Calculated properties

We ran PET-MAD-S 1.6 (machine-learned potential) on cubic Al2 C1 V3 in P4_132, #213 and found that its Voigt–Reuss–Hill shear modulus is 128.3 GPa, its modulus of elasticity (Hill average) is 309.0 GPa, its stiffness matrix element C11 is 323.4 GPa, its stiffness matrix element C12 is 99.72 GPa, its stiffness matrix element C44 is 140.6 GPa and its Voigt-Reuss-Hill Poisson ratio ν_VRH is 0.204.
When monoclinic As2 Ba1 O8 Pt1 in C2/m, #12 is calculated with HSE06, the calculated maximum gap around the Fermi energy is 3.362 eV and the calculated E_gap (HOMO-LUMO) is 3.362 eV.
When a film, in (001) orientation, of Sb1 Y2 (about 8 Å thick, with erbium in place of the outermost yttrium) is calculated with PBEsol, the magnetization M is 0.73 μB/atom.
When Ge incorporated on the B sublattice in monoclinic Al1 B1 Ga1 N3 in P2_1, #4 (1/6 substitution) is calculated with LDA, the calculated maximum gap around the Fermi energy is 2.965 eV and the calculated E_gap (HOMO-LUMO) is 0.000 eV.
We ran LDA on the trigonal C3 Nb1 Ti2(11-20) surface in P-3m1, #164 (film thickness 9.2 Å) (remark: doubtful: it includes the strain energy of another functional's geometry) and found that its surface energy is 4.09 J/m2.
In experiments on undoped Cu3AsS4 (Pmn21), the band gap is 1.24 eV. We ran LDA on Se incorporated on the As sublattice in enargite Cu3AsS4 (1/4 substitution) and found that its calculated maximum gap around the Fermi energy is 0.370 eV and its calculated E_gap (HOMO-LUMO) is 0.000 eV.
When As incorporated on the Te sublattice (site 1 of 4) in triclinic Be1 Cd2 Mg1 Te4 in P1, #1 (1/16 substitution) is calculated with HSE06, the calculated maximum gap around the Fermi energy is 2.091 eV and the calculated E_gap (HOMO-LUMO) is 0.000 eV.
When a neutral Si vacancy (site 3 of 11) in monoclinic Ge5 Si11 in Cm, #8 (in the germanium-rich limit, using a cell of 32 atoms) is calculated with AM05 (remark: doubtful: it includes the strain energy of another functional's geometry), the formation enthalpy is 2.51 eV.
When a neutral Ga-on-In antisite defect in tetragonal As1 Ga1 In1 Sb1 in P-4m2, #115 (32-atom cell, chemical potentials of the pure elements) is calculated with PBEsol, the formation enthalpy is -0.15 eV.
When a (100) film of Cs3Rb2I5 (about 8 Å thick ({211} on the underlying cubic axes), with Na for the outermost Cs) is calculated with HSE06, the calculated bandgap is 4.65 eV.
We ran r2SCAN on Na incorporated on the vanadium sublattice in A15 V3Pd (1/24 substitution) and found that its a is 4.799 Å, its average distance from the impurity site to the 14 nearest atoms is 2.839 Å and its change in cell volume per atom is 1.113 %.
When Si incorporated on the C sublattice in hexagonal C1 Se1 Y2 in P6_3/mmc, #194 (1/8 substitution) is calculated with r2SCAN, the a is 3.812 Å, the lattice parameter c is 13.31 Å, the average distance from the impurity site to the 6 nearest atoms is 2.720 Å and the change in cell volume per atom is 2.997 %.